First-principles data

crystal & symmetry & system & method & remark & result & measured \\
\hline
monoclinic ordered K$_{0.2}$Li$_{0.8}$Br & No. 4 & compare: mixture & RPBE & - & RPBE equilibrium volume 31.23 Å3/atom; RPBE enthalpy of formation ΔH$_{f}$ at 0 K -1.583 eV/atom & - \\
Rb2HfZr3O9 & R3m & compare: mixture & RPBE & - & RPBE equilibrium volume 16.13 Å3/atom; RPBE enthalpy of formation ΔH$_{f}$ at 0 K -2.857 eV/atom & - \\
1T-Li$_{2}$MnO$_{2}$ & - & compare: mixture & RPBE & - & RPBE equilibrium volume 9.73 Å3/atom; RPBE enthalpy of formation ΔH$_{f}$ at 0 K -1.521 eV/atom; highest RPBE on-site magnetic moment 4.17 μ_B & volume 9.38 Å³/atom (diffraction) \\
orthorhombic Y$_{3}$Pd$_{4}$Si$_{4}$ & No. 71 & compare: mixture & RPBE & - & RPBE equilibrium volume 18.41 Å3/atom; RPBE enthalpy of formation ΔH$_{f}$ at 0 K -0.924 eV/atom & - \\
KCaO6(O2) & I-4c2 & compare: mixture & RPBE & - & RPBE equilibrium volume 19.45 Å3/atom; RPBE enthalpy of formation ΔH$_{f}$ at 0 K -0.690 eV/atom; highest RPBE on-site magnetic moment 0.30 μ_B & - \\
orthorhombic NbPtGe & No. 62 & compare: elements & RPBE & - & RPBE equilibrium volume 16.58 Å3/atom; RPBE enthalpy of formation ΔH$_{f}$ at 0 K -0.516 eV/atom & - \\
rock-salt ScAs & Fm-3m & compare: elements & RPBE & - & RPBE equilibrium volume 21.21 Å3/atom; RPBE enthalpy of formation ΔH$_{f}$ at 0 K -1.309 eV/atom & volume 20.39 Å³/atom (diffraction), formation enthalpy -268 kJ/mol (298 K, thermochemical tables) \\
orthorhombic SrCu$_{2}$GeSe$_{4}$ & No. 40 & compare: mixture & RPBE & - & RPBE equilibrium volume 25.73 Å3/atom; RPBE enthalpy of formation ΔH$_{f}$ at 0 K -0.652 eV/atom & - \\
cubic Li$_{3}$Pd & No. 225 & compare: elements & RPBE & - & RPBE equilibrium volume 15.43 Å3/atom; RPBE enthalpy of formation ΔH$_{f}$ at 0 K -0.304 eV/atom & volume 14.80 Å³/atom (diffraction) \\
trigonal AgSbCl & No. 164 & compare: mixture & RPBE & - & RPBE equilibrium volume 35.38 Å3/atom; RPBE enthalpy of formation ΔH$_{f}$ at 0 K -0.344 eV/atom & - \\
Li5DyS4 & R-3m & compare: mixture & RPBE & 4f levels left out & RPBE equilibrium volume 19.89 Å3/atom; RPBE enthalpy of formation ΔH$_{f}$ at 0 K -1.472 eV/atom & - \\
hexagonal CaCuAs & No. 194 & compare: mixture & RPBE & - & RPBE equilibrium volume 21.08 Å3/atom; RPBE enthalpy of formation ΔH$_{f}$ at 0 K -0.771 eV/atom & - \\
HfIrSi & P-62m & compare: structure & RPBE & - & RPBE equilibrium volume 16.14 Å3/atom; RPBE enthalpy of formation ΔH$_{f}$ at 0 K -1.025 eV/atom & - \\
solid hydrogen peroxide (H2O2) & P41212 & compare: mixture & RPBE & - & RPBE equilibrium volume 11.33 Å3/atom; RPBE enthalpy of formation ΔH$_{f}$ at 0 K -0.415 eV/atom & volume 8.24 Å³/atom (diffraction) \\
rhombohedral Ni(OH)$_{3}$ & No. 146 & compare: mixture & RPBE & - & RPBE equilibrium volume 7.58 Å3/atom; RPBE enthalpy of formation ΔH$_{f}$ at 0 K -0.737 eV/atom; highest RPBE on-site magnetic moment 1.26 μ_B & Ni(OH)3 (phase not stated): formation enthalpy -163.2 kcal/mol (298 K) \\
tetragonal BiZnO$_{2}$Cl & No. 99 & compare: mixture & RPBE & - & RPBE equilibrium volume 19.50 Å3/atom; RPBE enthalpy of formation ΔH$_{f}$ at 0 K -1.199 eV/atom & - \\
AlF3 & Cmmm & compare: structure & RPBE & - & RPBE equilibrium volume 13.41 Å3/atom; RPBE enthalpy of formation ΔH$_{f}$ at 0 K -3.368 eV/atom & AlF3 (R-3c): volume 10.92 Å³/atom (diffraction), formation enthalpy -1510 kJ/mol (298 K) \\
cubic ScPt$_{2}$Al & No. 225 & compare: mixture & RPBE & - & RPBE equilibrium volume 16.68 Å3/atom; RPBE enthalpy of formation ΔH$_{f}$ at 0 K -1.095 eV/atom & - \\
alpha-NaAsF$_{6}$ & - & compare: elements & RPBE & - & RPBE equilibrium volume 17.51 Å3/atom; RPBE enthalpy of formation ΔH$_{f}$ at 0 K -2.291 eV/atom & - \\
triclinic TaSCl$_{3}$ & No. 2 & compare: mixture & RPBE & - & RPBE equilibrium volume 39.23 Å3/atom; RPBE enthalpy of formation ΔH$_{f}$ at 0 K -1.231 eV/atom & - \\
rhombohedral PmSmN$_{2}$ & No. 166 & compare: mixture & RPBE & 4f levels left out & RPBE equilibrium volume 16.86 Å3/atom; RPBE enthalpy of formation ΔH$_{f}$ at 0 K -1.272 eV/atom & - \\
Yb3Ga4Al5 & P4/mmm & compare: mixture & RPBE & - & RPBE equilibrium volume 19.56 Å3/atom; RPBE enthalpy of formation ΔH$_{f}$ at 0 K -0.340 eV/atom & - \\
TmRu3B2 & P6/mmm & compare: mixture & RPBE & 4f levels left out & RPBE equilibrium volume 13.31 Å3/atom; RPBE enthalpy of formation ΔH$_{f}$ at 0 K -0.472 eV/atom & volume 12.97 Å³/atom (diffraction) \\
orthorhombic FrLiMgI$_{4}$ & No. 23 & compare: mixture & RPBE & - & RPBE equilibrium volume 56.86 Å3/atom; RPBE enthalpy of formation ΔH$_{f}$ at 0 K -1.277 eV/atom & - \\